Formula	Symmetry	System	experimental value	Method	Remark	Result
moissanite-6H (silicon carbide)	-	started as P63mc	formation enthalpy -65.2 kJ/mol (6H, 298 K)	WC	-	formation energy -0.27 eV/atom
rhombohedral SnPbBi2O6	R-3, #148	-	-	SevenNet-l3i5 (machine-learned potential)	without LO-TO splitting	highest zone-center phonon frequency 542 cm-1
rhombohedral Zr2Hf2CN2	R3m, #160	+1.5% biaxial strain in the (0001) plane, other dimensions held	-	rSCAN	-	density of states within about 0.2 eV of the Fermi level 0.448 states/eV per atom
rhombohedral Ge2Ga2Te5	R3m, #160	-	-	rev-vdW-DF2	-	density of states within about 0.2 eV of the Fermi level 0.298 states/eV per atom
Hf2GeNbO8	Pmm2	on the lattice of Hf2ZrNbO8	-	DFT (PBEsol)	-	mean distance to the nearest neighbour 2.009 Å; mean distance from the Ge site to its 4 nearest neighbours 2.013 Å
Bi2NiAlO6	P4/mmm	-	-	DFT (PBE)	-	density of states within about 0.2 eV of the Fermi level 0.102 states/eV per atom; spin polarisation near the Fermi level 3.48 %; largest spin moment on one atom 0.187 μB
cubic niobium nitride (NbN)	Fm-3m, #225	-	density 8.371 g/cm³ (NaCl type, 298 K, theoretical, from lattice constants), a = 4.42 Å (rock salt)	DFT (PBEsol)	-	density 8.464 g/cm³; mean distance to the nearest neighbour 2.189 Å; lattice constant a 4.378 Å; shortest distance from Nb to another atom 2.189 Å
Mo6SbTe8	R-3	-	-	DFT (PBEsol)	-	density of states within about 0.4 eV of the Fermi level 0.443 states/eV per atom
orthorhombic ReMo	Cmm2, #35	-	-	r2SCAN meta-GGA	doubtful: it includes the strain energy of another functional's geometry	formation energy 0.10 eV/atom
trigonal ordered In0.25Ga0.75Se0.75S0.25	P3m1, #156	+2.25% biaxial strain in the (0001) plane	-	PET-OMAD-S+D3(BJ) (machine-learned potential)	-	volume 23.9 Å³/atom
trigonal AlYScN3	P3m1, #156	-	-	PET-MAD-S 1.6 (machine-learned potential)	-	bulk modulus 189 GPa
tetragonal TiGeO4	P-4m2, #115	-	-	r2SCAN meta-GGA	doubtful: it includes the strain energy of another functional's geometry	formation energy -2.40 eV/atom
Sc4AlN5	Immm	+1.5% biaxial strain in the (001) plane	-	mBJ	-	theoretical band gap 1.24 eV
trigonal MnPdFe2	P3m1, #156	-	-	r2SCAN meta-GGA	not the ground state	net magnetic moment 2.33 μB/atom
Sr2HfZrO6	I4/m	-	-	DFT (PBEsol)	-	mean electron effective mass 0.66 m_e
tetragonal Ga3Co	P4_2/mnm, #136	-	formation enthalpy -117.6 kJ/mol, or -0.3047 eV/atom (powder, 298 K, direct synthesis calorimetry)	MS2	doubtful: it includes the strain energy of another functional's geometry	formation energy -0.29 eV/atom